Calculated properties

Calculations on Bi₂Ga₄O₉ (#55) with DFT (r2SCAN) yield a volume per atom of 13.0 Å³/atom. When it is measured, the volume is 12.27 Å³/atom (293 K, diffraction).

Calculations on LuPd₃ (#221) with PBE0 yield a volume per atom of 16.8 Å³/atom. In experiments on it, the volume is 16.35 Å³/atom (diffraction).